Formula; Space group; System; Method; Remark; Result; measured
NbAs (niobium arsenide); I41md; -1.5% [110] uniaxial strain; DFT-r2SCAN; -; cell volume per atom 17 Å³ per atom; unstrained NbAs (I41md): volume = 17.39 Å³/atom (diffraction)
Nb2Os3Sn2; R3m; -; DFT-PBEsol; -; E_form -0.1 eV per atom; -
BiCoRbCl6; P312; treated as non-magnetic; SCAN; doubtful: the cells may be in different spin or electronic states, so their differences needn't come from the stated change; theoretical band gap Eg 0.0 eV; -
Al4S4TeSe; Cm; -; SCAN+rVV10; doubtful: it includes the strain energy of another functional's geometry; E_form -1.0 eV per atom; -
InFe6Si; R-3m; -; WC; -; cell volume per atom 12 Å³ per atom; -
SbAs3Se6; P21/m; -; PET-OMAD-S+D3(BJ) (machine-learned potential); -; cell volume per atom 23 Å³ per atom; -
Sr2Pd3CuBi4; P-4m2; -; DFT-HSE06; -; density of states N(E) averaged over approximately EF ± 0.2 eV 0.388 states/eV per atom; -
Sn2CuPd9; P4/mmm; +2% [110] uniaxial strain; DFT-PBEsol; -; cell volume per atom 15 Å³ per atom; -
C22H8NiO6S12; P21/c; at 3 GPa; r²SCAN+D3(BJ); without LO-TO splitting; top zone-centre optical mode 3256 1/cm; -
GaZnRu2; I4/mmm; -; PET-OMat-S (machine-learned potential); -; cell volume per atom 14 Å³ per atom; -
AlInPAs; P3m1; -; DFT-r2SCAN; -; E_form -0.5 eV per atom; -
In2Sc2La3N7; I4/mmm; -; DFT-r2SCAN; -; cell volume per atom 15 Å³ per atom; -